When Ir4Se3SF4 (R3m) is calculated with DD-r2SCANH+SOC, the computed band gap E_g is 2.14 eV.
When AlBN2 (R3m) (strained +1.5% in shear between [1-100] and [0001]) is calculated with evGW0@r2SCAN, the computed minimum vertical band gap is 5.478 eV.
We ran GGA-PBEsol on Cd2RuZn3 (R-3m) and found that its D(E) averaged from about 0.4 eV below to about 0.4 eV above E_F is 0.389 states/eV per atom and its highest Γ-point phonon frequency of the simulation cell is 302.8 cm^-1.
When ordered InP0.5Sb0.5 (Cm) is calculated with HSE, the computed band gap E_g is 0.48 eV.
We ran SevenNet-l3i5 (machine-learned potential) on ScSb2Se2S2Br (C2/m) and found that its modulus of rigidity (Hill average) is 11.00 GPa, its Hill Young's modulus E_H is 28.30 GPa, its highest Γ-point phonon frequency of the simulation cell is 270.0 cm^-1, its ScSb2S4Br–ScSb2Se4Br mixing energy (C2/m endmembers as reference) is -15.94 meV per atom, its ν (Hill average) is 0.286 and its speed of sound (longitudinal, polycrystalline) is 2.823 km/s.
When AlGa3Sb3As (Pm) is calculated with HSE, the cell volume per atom is 27.5 Å^3/atom.
When 1T-HfSe2 (P-3m1) ((0001)-plane biaxial strain: -3.6%) is calculated with r2SCAN+D3(BJ)+SOC (remark: doubtful: the gap is so narrow that the bands may be crossed or inverted), the computed minimum vertical band gap is 1.236 eV. When unstrained HfSe2 (1T, P-3m1) is measured, the smallest direct gap is 2.02 eV (reflectivity).
When MgCa2BaSi2O8 (P-3) is calculated with HSE, the frequency of the lowest Γ-point optical mode (negative values denote imaginary frequencies) is 79.94 cm^-1.
When Au2MgS4 (I41/a) is calculated with optPBE-vdW, the electron band mass is 1.14 m0.
We ran GGA-PBEsol on AuCNS (R3m) and found that its computed minimum vertical band gap is 1.478 eV.
We ran optB88-vdW on Mg2PtSrSi (I4mm) and found that its E_form is -0.68 eV per atom.
We ran HSE on Ag2ZnSiTe4 (I-4) and found that its harmonic average of the effective mass of holes over crystal directions is 0.275 m0.